Simulation summary

| compound | space group | method | volume [Å³ per atom] | lab value |
|---|---|---|---|---|
| ScRhAl₂ | Pnma, orthorhombic | r²SCAN | 17 | - |
| Ni₈ZnSi₂ | Immm, orthorhombic | r²SCAN | 11 | - |
| Ca₂RhIr₃Sn₄ | P4̄m2, tetragonal | r²SCAN | 21 | - |
| ScHf₅Ir₆ | Immm, orthorhombic | r²SCAN | 17 | - |
| C₁₄H₁₀N₆S₄Zn | P2₁2₁2, orthorhombic | r2SCAN+rVV10 | 13 | - |
| Fr₂Pu₃O₈(TeO₃)₂ | P1̄, triclinic | r2SCAN+U | 20 | - |
| K5TcO4Cl2 | Amm2 | r²SCAN | 23 | - |
| KPuGeO₅ | C2/c, monoclinic | r2SCAN+U | 16 | - |
| Sc₄PI₅ | C2/m, monoclinic | r2SCAN+rVV10 | 29 | - |
| Ti2Sn(PO4)3 | R-3c | r2SCAN+U | 13 | - |
| Mg₂Sn₅ | Pmmn, orthorhombic | r²SCAN | 26 | - |
| Sc4CoIr2 | R-3m | r²SCAN | 18 | - |
| Zr6AuZn5 | Immm | r²SCAN | 19 | - |
| Cu2MgF6 | Pnnm | r2SCAN+U | 12 | - |
| KLiMnI₄ | I4̄, tetragonal | r2SCAN+U+rVV10 | 39 | - |
| Ca₂ThPuN₄ | P2/m, monoclinic | r²SCAN | 16 | - |
| La₂Ag₅Zn₅ | Pmmm, orthorhombic | r²SCAN | 20 | - |
| Sr₆Al₇O₁₆F | I4̄2d, tetragonal | r²SCAN | 16 | - |
| La4Ni6Al23 | C2/m | r²SCAN | 17 | - |
| Sc₄GaO | Cmcm, orthorhombic | r²SCAN | 18 | - |
| nabimusaite (KCa₁₂Si₄O₁₈(SO₄)₂F) | - | r²SCAN | 13 | volume 13.40 Å³/atom (diffraction) |
| V₅Sb₄ | I4/m, tetragonal | r²SCAN | 20 | - |
| ordered IrSn₀.₅Ge₀.₅ | P2₁/c, monoclinic | r²SCAN | 17 | - |
| W₃Al | Pm3̄n, cubic | r²SCAN | 15 | - |
| Y5Te2 | C2/c | r2SCAN+rVV10 | 31 | - |
| BaCrIO₆ | P312, trigonal | r²SCAN | 15 | - |
| MgNbRuIr | F-43m | r²SCAN | 15 | - |
| La₂O₂(CN₂) | P6₃/mmc, hexagonal | r²SCAN | 17 | - |
| ZrMoO4 | C2/m | r2SCAN+U | 12 | - |
| FeCoPd₂ | P4/mmm, tetragonal | r²SCAN | 13 | - |
| TiPd₈In₂ | C2/m, monoclinic | r²SCAN | 16 | - |
| Cs2Ba2TeO6 | C2/m | r²SCAN | 22 | - |